Computed values

* IrMn [P4/mmm]: PBEsol+SOC N(E) within ~0.4 eV of EF 0.988 states/eV per atom, maximum atom-resolved spin moment 2.044 μ_B, maximum absolute local orbital moment 0.063 μ_B
* HfV₂WO₁₀ [P4]: GGA-PBEsol (remark: doubtful) electron effective mass 1.00 mₑ
* C6H8N2 [P21/c], at 4.5 GPa: r2SCAN+D3(BJ) cell volume per atom 7.1 A^3/atom [observed: C6H8N2 (P21/c) at ambient pressure: volume 9.28 Å³/atom (183 K, diffraction)]
* Al2GeSe [I-42d], -2.4% biaxial strain in the (001) plane: HSE calculated minimum direct band gap 2.057 eV, harmonic mean of the directional hole effective masses 0.435 mₑ, elastic strain energy 9.275 meV per atom, average of the two in-plane principal stresses (tension taken as positive) -2.598 GPa
* Si₃C₂Sn [P3m1]: HSE (remark: without LO-TO splitting) highest phonon wavenumber at q = 0 (without LO–TO splitting) 823 cm^-1
* In2Al7 [P-31m]: SevenNet-0 (machine-learned potential) bulk modulus B 53 GPa
* Ir2Ni4In2C [P4/mmm]: SCAN+rVV10 N(E) within ~0.2 eV of EF 0.372 states/eV per atom
* ScAgSe₂ [P2₁2₁2₁]: GGA-PBEsol structural energy difference relative to the P3m1 form -20.61 meV per atom
* IrS₂ [P4₂/mnm]: TM E_f -0.20 eV per atom [observed: IrS2 (Pnma): formation enthalpy -144.8 kJ/mol (298 K)]
* Pb₂GeCl₆ [C2/m], with the lattice vectors of Pb₂GeBr₆: DD-RSH-CAM calculated energy band gap 4.36 eV
* LuInOSe₂ [Aem2], with the lattice vectors of LaInOSe₂: GGA-PBEsol calculated minimum direct band gap 0.694 eV
* ScIrFeB2 [I-4m2]: MACE-MPA-0 (machine-learned potential) lowest zone-center optical phonon frequency (negative if imaginary) 133.7 cm^-1